First-principles data

HSE06@PBE run on calcium molybdenum oxide in I41/a finished: computed band gap = 5.25 eV [experimental value: band gap 3.87 eV (powder, optical band gap)]
GGA-PBE run on stannic sulfide, nanosheet finished: computed band gap = 1.64 eV
HSE06@PBE run on tin(II) oxide in Pmn21, nanosheet, 1 ML finished: computed band gap = 3.34 eV [experimental value: SnO (P4/nmm): optical gap 4.2 eV (nanostructure, 1 layer, electron energy-loss onset)]
PW91 run on Fe2Ni, slab cut parallel to the (10-10) plane, thickness ≈ 10 Å, indexed as {211} in the underlying cubic cell finished: computed band gap = 0.00 eV
GGA-PBEsol run on ferroelectric lithium metatantalate finished: computed band gap = 3.70 eV [experimental value: band gap 4.7 eV]
HSE06@PBE run on BiSbTe2Se in R3m, nanosheet, 1 ML finished: computed band gap = 1.25 eV
HSE06@PBE run on SnSSe in P2/m, nanosheet, 2-layer-thick film finished: computed band gap = 1.42 eV [experimental value: SnSSe (alloy, P-3m1): band gap 1.59 eV (nanostructure, diffuse reflectance)]
r²SCAN run on Lu2VAsS8 in I-4m2 finished: computed band gap = 1.03 eV